Simulation summary

Calculations on Mo2Nb2SSe7 (space group P3m1) (+0.5% biaxial strain in the (0001) plane) with PBE+D3(BJ) yield a lattice parameter a of 3.352 Å, a unit-cell edge length c of 25.00 Å, a ρ of 6.569 g/cm3, a nearest-neighbor distance averaged over all atoms of 2.542 Å, a minimum distance from Mo to its nearest neighbors of 2.541 Å and a distance from molybdenum to the furthest atom in its first coordination sphere of 2.543 Å.
With MACE-MPA-0 (machine-learned potential), we obtain for TaAgCs2S4 (space group Fddd) (+2% uniaxial strain along [001]) an average volume per atom of 34.8 Å^3/atom. In the lab, unstrained TaAgCs2S4 (Fddd) shows a volume of 32.40 Å³/atom (diffraction).
Calculations on TaNO (space group C2/m) (-0.8% uniaxial strain along [001]) with MACE-MPA-0 (machine-learned potential) yield a strain-induced change in total energy of 0.713 meV/atom and a uniaxial stress (tension positive) of -2.048 GPa.
With CHGNet 0.3.0 (machine-learned potential), we obtain for Al2NP (space group R3m) (+1.5% biaxial strain in the (0001) plane) (remark: doubtful: it relaxed to a cell whose proportions differ from the given one's by over 8%) an average volume per atom of 15.4 Å^3/atom.
With MACE-MPA-0 (machine-learned potential), we obtain for Ruddlesden–Popper Nb2SrLi2O7 (space group I4/mmm) an average volume per atom of 12.4 Å^3/atom. In the lab, Nb2SrLi2O7 (I4/mmm) shows a volume of 11.76 Å³/atom (diffraction).
With GGA-PBE, we obtain for InNi22B6 (space group F-43m) a largest single-site spin moment (m_max) of 0.330 μB.
Calculations on VSr2Ge2O8 (space group P4bm) with r²SCAN yield a largest single-site spin moment (m_max) of 1.020 μB.
With HSE, we obtain for an isolated sheet of MoS3 (+1% biaxial strain in its plane) a computed bandgap energy of 1.05 eV.